Computed values

1. rhombohedral ordered Sc₀.₅In₀.₅N [R3̄m, no. 166], +2% biaxial strain in the (0001) plane, other dimensions held: r2SCANh theoretical Eg 2.80 eV
2. WSSe [P-3m1], +2.4% biaxial strain in the (0001) plane: optB88-vdW theoretical Eg 0.69 eV [lab value: WSSe (P3m1): optical gap = 1.89 eV (film, 1 layer, 4 K, reflectance contrast and photoluminescence)]
3. orthorhombic BaPbZr₂O₆ [Amm2, no. 38], at 9 GPa: DFT (r2SCAN) theoretical Eg 4.11 eV
4. rhombohedral ordered AlP₀.₅As₀.₅ [R3m, no. 160]: HSE06@PBE theoretical Eg 2.08 eV
5. Ba3SrTe4 [Pm-3m], -2% uniaxial strain along [110]: HSE06@PBE theoretical Eg 2.09 eV
6. trigonal Al₄ZrC₄ [P3̄m1, no. 164], -2% uniaxial strain along [1-100]: DFT (r2SCAN) theoretical Eg 0.00 eV
7. delafossite PdCoO2 [R-3m], +2.4% uniaxial strain along [11-20], other dimensions held: DFT-PBE theoretical Eg 0.00 eV [lab value: unstrained PdCoO2 (R-3m): band gap = 0 eV (a metal, no gap)]
8. tetragonal CsLiCoF₄ [P4/mmm, no. 123], at 4.5 GPa: HSE03 theoretical Eg 0.00 eV
9. cubic ordered Al₀.₂₅In₀.₇₅As [P4̄3m, no. 215]: mBJ theoretical Eg 1.14 eV
10. rhombohedral ZnSnN₂ [R3m, no. 160]: revTPSS theoretical Eg 0.00 eV
11. monoclinic ordered Ba₀.₅Sr₀.₅TeO₃ [Pm, no. 6], +3% biaxial strain in the (001) plane: DFT-PBE theoretical Eg 2.44 eV
12. In2PAs [P-4m2], -1.2% biaxial strain in the (001) plane: hybrid DFT (HSE06) theoretical Eg 0.94 eV